compound, space group, theory, theoretical band gap [eV], measured
ScKO2, "P6_3/mmc, no. 194", DFT-HSE06, 5.49, -
Ag2GaBSe4, Pc, GW (G0W0@r2SCAN), 2.14, -
TiBaS3, "Cmc2_1, no. 36", DFT-HSE06, 0.71, "TiBaS3 (hexagonal, P63cm): band gap 0.3 eV (approximate value)"
ThTeO5, "Immm, no. 71", DFT-r2SCAN, 2.49, -
TcH2, "P6_3mc, no. 186", DFT-r2SCAN, 0.00, -
SnBaLi2Se4, "I-42m, no. 121", G0W0 with spin-orbit coupling, 3.28, band gap 2.18 eV (powder)
spinel Al2HgSe4, -, r2SCAN+rVV10, 0.98, -
TiNF, "P2_1/c, no. 14", DD-r2SCANH, 2.40, -
Sr2H2IBr, "P2_1/m, no. 11", DD-r2SCANH with spin-orbit coupling, 5.36, -
GaNi2Zr2Sb, "P-4m2, no. 115", r2SCAN+rVV10, 0.14, -
Tl17O7Br3, "P6_3/mmc, no. 194", r2SCAN+rVV10, 0.99, -
PbTl2O2, "R-3m, no. 166", DFT-HSE06, 0.62, -